Os$_{2}$Ge$_{3}$ (space group Pbcn, orthorhombic)
functional: hybrid DFT (HSE06)
theoretical minimum direct energy gap: 1.28 eV

CuV2O6 (space group P-1)
functional: r2SCANh
theoretical minimum direct energy gap: 3.08 eV
D$_{calc}$: 3.93 g/cc
E$_{hull}$ (compound itself excluded from the hull): -7 meV/atom

BaGe$_{6}$N$_{8}$ (space group Imm2, orthorhombic)
functional: Boltzmann equation in the hybrid HSE06
HSE06 BTE fraction of phonon thermal conductivity arising from intermode tunneling at 300 K: 2.74 %
mean relative phonon linewidth at 300 K (BTE, HSE06): 0.87 %
κ$_{l}$,avg (HSE06, T = 300 K): 9.92 W m⁻¹ K⁻¹

BeSiAsP (space group Cc, monoclinic)
functional: r2SCAN+rVV10
heat of formation: -0.37 eV atom⁻¹

ThHfN2 (space group R-3m)
functional: r2SCAN, with independent particles
film extinction coefficient at 365 nm: 0.69
refractive index n of the film at 365 nm: 2.05

CaPtO3 (space group Cmcm)
functional: PBE0
theoretical band gap: 3.94 eV

RhMg$_{2}$Ge (space group P6$_{3}$/mmc, hexagonal)
functional: DFT (r2SCAN)
intermediate-to-maximum principal plasma frequency ratio: 1
solar absorptance of a flat surface: 44 %
luminous transmittance in daylight (10 nm film): 36 %
plasmonic FOM (−Re ε/Im ε) at 633 nm: 0.07
633 nm reflectivity: 56 %
polarization contrast in reflectance at 633 nm: 22 points

YCa (space group R$\bar{3}$m, rhombohedral)
functional: DFT-PBEsol
ρ(300 K) for 8 nm × 8 nm wire: 95.7 μΩ cm

VMnLiO$_{4}$ (space group Cmcm, orthorhombic)
functional: Meep, on r2SCAN+U with the gap of HSE06
extinction ratio of the wire-grid polariser at a wavelength of 248 nm: 14.0 dB
WGP transmission T (λ = 248 nm): 61 %

NiCo$_{2}$V (space group R$\bar{3}$m, rhombohedral), (02$\bar{2}$1)-oriented surface
functional: DFT (r2SCAN)
γ$_{surf}$: 2.61 J/m2

HgCu$_{2}$Tm$_{2}$ (space group P4/mbm, tetragonal)
functional: Meep, on r2SCAN
extinction ratio of the wire-grid polariser at a wavelength of 365 nm: 24.3 dB
WGP transmission T (λ = 365 nm): 65 %

Cu2Sb-type MnAlGe (space group P4/nmm)
functional: r2SCAN+rVV10
maximum atomic magnetic moment μ$_{max}$: 2.52 Bohr magnetons
magnetic polarization J: 0.62 T
absolute value of the spin polarization at E$_{F}$: 46 %
energy of the lowest non-ferromagnetic order relative to the ferromagnetic state: 32 meV per magnetic atom
experimental value: ordered moment 1.4 μB (powder, for Mn, neutron diffraction), saturation magnetisation 0.36 T

K2Ni3Ge5O14 (space group P-1), temperature: 300
functional: Boltzmann equation in PET-OMat, on a structure that the potential relaxed and DFT didn't
mean lattice thermal conductivity κ$_{L}$ at 300 K (BTE, machine learning potential): 1.39 W m⁻¹ K⁻¹
lattice contribution to the thermal conductivity at 300 K, maximum over all directions (Boltzmann transport, machine-learnt potential): 1.71 W m⁻¹ K⁻¹
κ$_{L}$ along the lowest-κ direction at 300 K (MLIP, BTE): 0.98 W m⁻¹ K⁻¹
ratio of κ$_{L}$ along the most conductive direction to that along the least conductive at 300 K (Boltzmann transport, ML interatomic potential): 1.75
average lattice thermal conductivity without isotope scattering at 300 K from the Boltzmann transport equation with a machine-learned interatomic potential: 1.39 W m⁻¹ K⁻¹
avg. phonon linewidth/frequency (300 K, BTE, ML potential): 4.67 %

CdBeGe$_{2}$P$_{4}$ (space group I$\bar{4}$, tetragonal), (100)-oriented surface
functional: r2SCAN+rVV10
γ$_{surf}$: 0.89 J/m2

ZnGa4As4S (space group R3m)
functional: hybrid DFT (HSE06)
lattice thermal conductivity (LTC) along the highest-LTC direction, HSE06-BTE, 300 K: 22.03 W m⁻¹ K⁻¹

chromium(III) vanadate-III
functional: the spin-polarised Bethe-Salpeter equation (on G0W0's levels from HSE06)
lowest d-d exciton energy (BSE): 1.96 eV

HfGeO$_{3}$ (space group R$\bar{3}$, rhombohedral)
functional: r2SCAN's bands fitted to HSE06's (with spin-orbit coupling)
electronic band gap used (HSE06 hybrid functional, spin-orbit effects included): 3.25 eV

chalcopyrite magnesium germanium diphosphide, (103)-oriented surface
functional: DFT (r2SCAN)
γ$_{surf}$: 0.89 J/m2

sodium octahydridotriborate (space group Pmmn, orthorhombic), (101)-oriented surface
functional: r2SCAN+rVV10
γ$_{surf}$: 0.17 J/m2

MgBeS2 (space group I-42d), temperature: 300, grain: 20, mass of: S, mass: 127.6
functional: Boltzmann equation in the hybrid HSE06, with S's mass set to 127.6
average lattice thermal conductivity at 300 K from the Boltzmann transport equation (HSE06, mass of one element changed): 22.13 W m⁻¹ K⁻¹
largest principal value of the HSE06 BTE lattice thermal conductivity tensor at 300 K after mass substitution on one element: 23.53 W m⁻¹ K⁻¹
phonon thermal conductivity κ$_{ph}$ in the lowest-κ direction at 300 K, from the Boltzmann equation with the HSE06 hybrid functional and a modified mass for one element: 19.33 W m⁻¹ K⁻¹
κ$_{ph}$ along the most conductive direction divided by κ$_{ph}$ along the least conductive at 300 K (Peierls–Boltzmann equation, HSE06, one element's mass artificially changed): 1.22
average isotopically pure lattice thermal conductivity at 300 K (BTE, HSE06, atomic mass of one element changed): 23.60 W m⁻¹ K⁻¹
mean frequency-normalised phonon broadening at 300 K from HSE06 Boltzmann transport with one element's atomic mass artificially changed: 0.54 %

NiUGe (space group Pnma, orthorhombic)
functional: DFT (r2SCAN)
heat of formation: -0.52 eV atom⁻¹

Ba2Te3 (space group P-1)
functional: DFT (r2SCAN)
volume per atom: 42.7 Å3/atom

Er$_{2}$SrO$_{4}$ (space group Pnma, orthorhombic)
functional: DFT (r2SCAN)
shear modulus μ: 74 GPa
modulus of elasticity in tension: 188 GPa

InCu$_{4}$Lu (space group F$\bar{4}$3m, cubic)
functional: DFT (r2SCAN)
D$_{calc}$: 10.07 g/cc
E$_{hull}$ (compound itself excluded from the hull): -60 meV/atom
cohesion energy: 4.03 eV atom⁻¹
N(E$_{F}$): 0.09 per eV per atom